Simulation summary

As2Se3 (R-3m), +3.6% biaxial strain in the (0001) plane / optPBE-vdW / cell volume per atom: 25.1 Å3/atom [measured: unstrained As2Se3 (P21/c): volume 25.62 Å³/atom (diffraction)]
SrCaAgBi (F-43m, no. 216) / r2SCAN meta-GGA / cell volume per atom: 30.1 Å3/atom